DFT results

PBEsol predicts that a slab cut parallel to the (100) plane of Hf3Si (approximately 11 Å thick, with Zr on the outermost Hf sites) has an average nearest-neighbor distance of 2.694 Å, a thickness t measured between outermost atomic centres of 10.03 Å and a distance from a substituted site to the nearest host atom in the film of 2.677 Å.

vdW-DF3-opt2 predicts that WV15 [Cmmm, No. 65] has a N(E) within ~0.4 eV of EF of 1.583 states/eV per atom.

PBEsol+D3(BJ) predicts that the (1 0 0) face of AuCsClF2 [C2/m, No. 12] (9.4 Å thick layer) has an E_vac − E_VBM of 5.83 eV.

PBEsol predicts that the (1 1 0) face of BiZnCu [F-43m, No. 216] (10.9 Å thick layer) has a N(E) within ~0.2 eV of EF of 0.387 states/eV per atom.

MACE-MPA-0 (machine-learned potential) predicts that the (1 0 0) face of PtRuTa2 [I4/mmm, No. 139] (8.1 Å thick layer) has a surface energy per unit area of 2.69 J/m^2.

PBEsol predicts that P substituting for S (5-fold site) in MnSbS2Cl [Pnma] (1 in 16) (remark: not the ground state) has a total spin magnetic moment of the cell of 39 Bohr magnetons and a largest single-site spin moment (m_max) of 4.260 Bohr magnetons.

PBEsol predicts that S substituting for P in Mg2Sn2PAs3 [C2] (1 in 4) has a substitution energy E_sub of -0.41 eV.

PBEsol predicts that HfZrVSe6 [R3] has a magnetic moment per atom of 0.13 μB per atom.

r2SCAN predicts that the (11-20) face of CsClF6 [R-3, No. 148] (15.8 Å thick layer) has an E_vac − E_CBM of 4.59 eV.

r2SCAN gives the (100) surface of CaRu2As2 [I4/mmm] (4.2 Å film) a WF of 4.28 eV.

When undoped SiO2 (quartz, P3121) is measured, the band gap is 9.0 eV (approximate). HSE06 gives Nb_Si (site 2 of 4) in silica [P1, No. 1] (with 25% niobium) a calculated largest spacing between adjacent energy levels near the Fermi level of 3.460 eV, a calculated HOMO-LUMO energy gap ΔEHL of 2.827 eV and a total spin magnetic moment of the cell of 1 Bohr magnetons.

PBEsol gives chalcopyrite CuBSe2 an enthalpy of formation of -0.13 eV/atom.

PBEsol gives Vac_Sc^{×} (next to 2 C and 1 O) in Sc8C3O [R-3m, No. 166] (48-atom host supercell, chemical potentials taken from the elemental phases) a ΔEf of 3.41 eV.

r2SCAN gives Vac_Zr^{×} (site 2 of 2) in AlCuZr [P-6m2, No. 187] (36-site supercell) a N(E) within ~0.4 eV of EF of 0.644 states/eV per atom.

vdW-DF2 predicts that Au_Cu in CuNiCoTi [Pmmm, No. 47] (1 of 8 replaced) has a N(E) within ~0.4 eV of EF of 0.492 states/eV per atom.

optPBE-vdW predicts that ZnPtBa [P63/mmc, No. 194] has a calculated band gap Eg of 0.00 eV.

PBEsol gives the (1 1 0) face of GaZn2Hf2 [Cmmm, No. 65] (12.0 Å thick layer) a surface energy per unit area of 2.22 J/m^2.

PBEsol predicts that Au2Y2Sr2Se3S3 [Pm, No. 6] has a hole eff. mass (directional harmonic avg.) of 0.605 m_e.

r2SCAN predicts that Pd2Te3 [P-3m1, No. 164] has a N(E) within ~0.4 eV of EF of 0.502 states/eV per atom.

r2SCAN+D3(BJ)-ATM gives the (1 1 0) face of AgBSe2 [I-42d, No. 122] (10.0 Å thick layer) an E_vac − E_CBM of 3.69 eV.

r2SCAN gives the (010) surface of Rb4IrO4 [C2/m] (9.7 Å film) (remark: doubtful: two programs disagree under PBEsol) a surface energy per unit area of 0.64 J/m^2.

r2SCAN+D3(BJ) predicts that a nanosheet of ZnLiCl3 [Cmc21, No. 36] (2-layer) has a hole eff. mass (directional harmonic avg.) of 4.448 m_e.

LDA gives the (1 1 0) face of Al4V5 [I4/mmm, No. 139] (18.4 Å thick layer) (remark: doubtful: it includes the strain energy of another functional's geometry) a surface energy per unit area of 2.02 J/m^2.

r2SCAN predicts that Te_Se (2-fold site) in a sheet of SnWS2Se2 (with 12.5% tellurium) has a thickness t measured between outermost atomic centres of 3.399 Å, an average distance from the dopant site to its 2 nearest neighbors of 2.768 Å and a change in the in-plane area per atom of 1.472 %.

r2SCAN+rVV10 gives Zr_Ti in TiLa3Sb5 [P63/mcm, No. 193] (1 of 4 replaced) a N(E) within ~0.4 eV of EF of 0.304 states/eV per atom.

WC gives Re_Mg in wurtzite magnesium telluride (1 of 24 replaced) (remark: doubtful: it includes the strain energy of another functional's geometry) a substitution energy E_sub of 6.43 eV.

In the lab, undoped LiH3Se2O6 (Pc) shows an optical gap of 4.9 eV (single crystal, 298 K, approximate value, optical absorption edge). HSE06 predicts that a neutral H vacancy (site 2 of 3) in LiH3Se2O6 [P1] (72-atom cell) has a calculated largest spacing between adjacent energy levels near the Fermi level of 3.954 eV, a calculated HOMO-LUMO energy gap ΔEHL of 1.990 eV, a total spin magnetic moment of the cell of 1 Bohr magnetons and a largest single-site spin moment (m_max) of 0.304 Bohr magnetons.

HSE06 predicts that the (1 1 0) face of ZnPdRhFe [F-43m, No. 216] (4.2 Å thick layer) (remark: doubtful: it includes the strain energy of another functional's geometry) has a surface energy per unit area of 1.63 J/m^2.

LDA predicts that Ag_Zn^{×} in AlZn2Ag9 [P4/mmm, No. 123] (24-site supercell) has a N(E) within ~0.4 eV of EF of 0.280 states/eV per atom.

rev-vdW-DF2 predicts that a sheet of HfZr3S8 [R-3m] (1 layer) has a cleaving energy of 0.29 J/m^2.

BEEF-vdW predicts that InZn2AuLa [I-4m2, No. 119] has a N(E) within ~0.4 eV of EF of 0.658 states/eV per atom.

In experiments on NiTa2O6 (P42/mnm), the ordered moment is 1.6 μB (for Ni, 1.5 K, neutron powder diffraction). HSE06 predicts that NiTa2O6 [P42/mnm] has a calculated largest spacing between adjacent energy levels near the Fermi level of 4.274 eV, a calculated HOMO-LUMO energy gap ΔEHL of 4.274 eV and a largest single-site spin moment (m_max) of 1.755 Bohr magnetons.